Calculated properties

SnRh2 (Pnma) / SevenNet-l3i5 (machine-learned potential) / V/N 16 Å^3/atom [measured: volume = 15.94 Å³/atom (diffraction)]
FeB-type hafnium monosilicide (100), 6.8-Å-thick slab / PBE / workfunction 2.8 eV
HgTe (I-4m2), (100) surface, 14.7 Å film / PBEsol / average nearest-neighbour interatomic distance 2.978 Å / distance between the top and bottom atomic planes of the slab 12.15 Å / closest atom–atom distance 2.941 Å
antifluorite Mg2Ge (Fm-3m), neutral Ge-on-Mg antisite, 24-atom cell / PBEsol / average outward relaxation of the first-neighbor shell around the defect 0.003 Å / displacement d_max of the most displaced host atom 0.012 Å
c-trihafnium tetranitride / PBE / cell length a 6.711 Å [measured: a = 6.701 Å (powder X-ray diffraction)]
Li2PbGeS4 (I-42m), Sb substituting for Ge, 1 in 4 / mBJ / net μ_spin per cell 1 Bohr magnetons / largest atomic spin magnetic moment 0.153 Bohr magnetons
Co3Fe5 (Im-3m), neutral cobalt vacancy, 32 atoms per supercell / PBEsol / electron spin polarization in an energy window around EF -32.85 % / net μ_spin per cell 70.89 Bohr magnetons / largest atomic spin magnetic moment 2.699 Bohr magnetons
SnTiS3Se (P3m1), neutral titanium vacancy, 24 atoms per supercell / vdW-DF-cx (remark: doubtful) / net μ_spin per cell 0.491 Bohr magnetons / largest atomic spin magnetic moment 0.093 Bohr magnetons
manganese aluminium boride MAB phase / PBEsol / cell length a 2.872 Å / b-axis lattice constant 11.00 Å / unit-cell parameter c 2.797 Å [measured: a = 2.92, b = 11.08, c = 2.89 Å (diffraction, on the paper's own axes)]
BiGaNiIr (Pmn2_1) / r2SCAN / V/N 18 Å^3/atom
Ge6S2SeTe3 (P1), arsenic on the sulfur site (site 1 of 2), 1 of 4 replaced / PBEsol / calculated maximum bandgap in the neighbourhood of the Fermi energy 0.294 eV / calculated highest occupied to lowest unoccupied eigenvalue gap 0.000 eV
L12 InAg3, lead on the indium site, 1 of 8 replaced / PBE / electronic DOS in a window of about ±0.4 eV centered on the Fermi energy 0.324 states/eV per atom